formula	symmetry	system	observed	theory	result
trigonal rhenium silver boride (Re2AgB3)	P-3m1, trigonal	-	-	r2SCAN+rVV10	mean atomic volume 11 Å^3/atom
rhombohedral As3 Ga3 Si2	R3m, rhombohedral	-	-	r2SCAN meta-GGA	ρ 4.60 g/cm3; formation energy with respect to competing phases 83 meV/atom
orthorhombic molybdenum iridium boride (Mo2IrB2)	Pnnm, orthorhombic	-	volume 11.20 Å³/atom (diffraction)	r2SCAN meta-GGA	mean atomic volume 11 Å^3/atom
tetragonal neodymium nickel oxide (Nd2NiO4)	P42/ncm, tetragonal	temperature: 300	-	Boltzmann equation in PET-OMat, on a structure that the potential relaxed and DFT didn't	directionally averaged lattice contribution to the thermal conductivity at room temperature (MLFF + BTE) 2.42 W m⁻¹ K⁻¹; lattice thermal conductivity along the most conductive direction at room temperature from the Boltzmann transport equation with a machine-learned potential 2.46 W m⁻¹ K⁻¹; lowest directional lattice thermal conductivity at room temperature from the Boltzmann transport equation with a machine-learning interatomic potential 2.35 W m⁻¹ K⁻¹; highest-to-lowest directional ratio of lattice thermal conductivity κl at room temperature obtained by solving the BTE with a machine learning potential (MLP) 1.05; MLIP-BTE average κ_lat at room temperature with no isotope scattering 2.43 W m⁻¹ K⁻¹; mean frequency-normalised phonon linewidth at room temperature from MLIP-based Boltzmann transport 5.12 %
orthorhombic vanadium ruthenium boride (VRuB4)	Pmmn, orthorhombic	(012) surface plane	-	r2SCAN meta-GGA	surface energy γ 3.0 J m⁻²
Ge4Te3S	R-3m	-	-	HSE06 hybrid DFT	calculated electronic band gap 0.4 eV
Sn3TeSe2	Pnma	(100) surface	-	r2SCAN+rVV10	ionization potential 4.5 eV
Sc5Ni2Au3Sn3Bi2	Imm2	-	-	HSE06 hybrid DFT	mean atomic volume 22 Å^3/atom